DFT results

According to r²SCAN, trigonal IrTiZn (space group P3̄m1, #164) has a volume per atom of 14.3 Å3/atom.

According to r²SCAN, Heusler Fe₂SiV has a volume per atom of 11.1 Å3/atom. In the lab, it shows a volume of 11.15 Å³/atom (diffraction).

According to r²SCAN, tetragonal AlBCu₂Te₄ (space group I4̄, #82) has a volume per atom of 24.4 Å3/atom.

At the r²SCAN level, triclinic BiMoO₄ (space group P1̄, #2) (spin polarisation off) shows a volume per atom of 13.2 Å3/atom.

At the r²SCAN level, rhombohedral Bi₁₅LuO₅₆Zr₁₆ (space group R3̄m, #166) shows a volume per atom of 14.2 Å3/atom.

According to r²SCAN+rVV10, La2CuTe4 (space group P21) has a volume per atom of 30.2 Å3/atom.

At the B3LYP level, La7Ag8ScO16 (space group R-3m) shows a volume per atom of 19.3 Å3/atom.

According to r²SCAN, tetragonal lanthanum mononitride (space group I4mm, #107) has a volume per atom of 18.8 Å3/atom. Experiment gives LaN (Fm-3m) a volume of 18.62 Å³/atom (diffraction).

At the r²SCANh level, tetragonal ordered Ag₂Te₀.₅S₂.₅ (space group I4/m, #87) shows a volume per atom of 19.4 Å3/atom.

According to r²SCAN, LuNi4B (space group P6/mmm) has a volume per atom of 11.8 Å3/atom.

According to HSE06, rhombohedral CaO₆P₂Rb₂ (space group R3̄m, #166) has a volume per atom of 15.7 Å3/atom.

According to HSE06+D3, monoclinic Br₄₈Sb₁₅Y (space group Cm, #8) has a volume per atom of 31.4 Å3/atom.

According to r²SCAN+rVV10, tetragonal F₅₆I₇NbXe₈ (space group I4, #79) has a volume per atom of 16.8 Å3/atom.

At the r²SCAN+rVV10 level, CaPb2Br6 (space group R-3m) shows a volume per atom of 34.1 Å3/atom.

According to r²SCAN+rVV10, tetragonal Cd₄SSeTe₂ (space group I4̄, #82) has a volume per atom of 30.4 Å3/atom.

At the r²SCAN level, orthorhombic Nb₄O₁₃Tl₄ (space group Pmma, #51) shows a volume per atom of 14.3 Å3/atom.

According to r²SCAN, tetragonal Ga₅La₂Zn₃ (space group P4̄m2, #115) has a volume per atom of 19.6 Å3/atom.

At the r²SCAN+rVV10 level, monoclinic AuSeTe (space group P2/c, #13) shows a volume per atom of 24.8 Å3/atom.

At the r²SCAN level, CaRu4B4 (space group P42/n) shows a volume per atom of 12.3 Å3/atom.

At the r²SCAN level, orthorhombic H₃Lu₂O₉P₃ (space group Pnma, #62) shows a volume per atom of 10.8 Å3/atom.

At the r²SCAN+rVV10 level, Sc5AsSe4 (space group Immm) shows a volume per atom of 20.2 Å3/atom.

According to r²SCAN+rVV10, monoclinic Hg₂Te₃Zn (space group Cc, #9) has a volume per atom of 32.3 Å3/atom.

At the r²SCAN+rVV10 level, tetragonal AgCuHgSe₄Si (space group I4̄, #82) shows a volume per atom of 23.7 Å3/atom.

At the r²SCAN+rVV10 level, orthorhombic CdGaMg (space group Pnma, #62) shows a volume per atom of 20.0 Å3/atom.